| formula | space group | case | method | result | expt. |
|---|---|---|---|---|---|
| L11 PtCu | R-3m | - | DFT (PBE) | a-axis lattice constant 2.740 angstrom; c 12.96 angstrom; ρ_calc 15.29 g/cm3; mean NN distance 2.677 angstrom | a = 2.7, c = 12.9 Å (L1_1 (rhombohedral, ordered)); PtCu (rhombohedral mineral, R-3m): density = 15.63 g/cm³ (calculated from X-ray cell) |
| trigonal ordered Ge0.75Si0.25 | P3m1 | - | DFT (PBEsol) | a-axis lattice constant 3.947 angstrom; c 6.508 angstrom; ρ_calc 4.651 g/cm3; mean NN distance 2.416 angstrom; shortest Si–neighbor distance in the first coordination shell 2.410 angstrom; largest Si–ligand distance in the first coordination shell 2.410 angstrom | - |
| monoclinic ordered In0.5Ga0.5As | Cm | uniaxially strained by +2.4% along [100] | DFT (PBE) | a-axis lattice constant 22.49 angstrom; unit-cell parameter b 4.195 angstrom; c 7.329 angstrom; ρ_calc 5.141 g/cm3; mean NN distance 2.551 angstrom; shortest As–neighbor distance in the first coordination shell 2.496 angstrom | - |
| PbSnCl4 | - | sheet, +1% uniaxial strain along a shortest lattice vector | DFT (PBE) | a-axis lattice constant 4.381 angstrom; unit-cell parameter b 7.491 angstrom; mean NN distance 2.901 angstrom; thickness between the outermost atoms 2.978 angstrom; shortest Sn–neighbor distance in the first coordination shell 2.888 angstrom; largest Sn–ligand distance in the first coordination shell 2.904 angstrom | - |
| In3GaPAs3 | Pm | -1.2% biaxial strain in the (100) plane | DFT (PBEsol) | a-axis lattice constant 6.009 angstrom; unit-cell parameter b 4.139 angstrom; c 16.57 angstrom; ρ_calc 5.396 g/cm3; mean NN distance 2.506 angstrom; shortest In–neighbor distance in the first coordination shell 2.522 angstrom | - |
| trigonal CaAl2Ge2 | P-3m1 | uniaxially strained by +0.8% along [0001] | DFT (PBE) | a-axis lattice constant 4.199 angstrom; c 7.217 angstrom; ρ_calc 3.606 g/cm3; mean NN distance 2.658 angstrom; shortest Ca–neighbor distance in the first coordination shell 3.066 angstrom; largest Ca–ligand distance in the first coordination shell 3.066 angstrom | unstrained CaAl2Ge2 (P-3m1): a = 4.175, c = 7.173 Å (powder, X-ray diffraction) |
| monoclinic ordered PbGe0.25Sn0.75 | P2 | uniaxially strained by +2% along [001] | DFT (r2SCAN) | a-axis lattice constant 6.575 angstrom; unit-cell parameter b 6.615 angstrom; c 6.817 angstrom; ρ_calc 7.044 g/cm3; mean NN distance 2.812 angstrom; shortest Pb–neighbor distance in the first coordination shell 2.793 angstrom | - |
| SrMnTiSe4 | Imma | +3% biaxial strain in the (001) plane | DFT (PBEsol) | a-axis lattice constant 7.927 angstrom; unit-cell parameter b 8.146 angstrom; c 11.16 angstrom; ρ_calc 4.665 g/cm3; mean NN distance 2.579 angstrom; shortest Ti–neighbor distance in the first coordination shell 2.534 angstrom | - |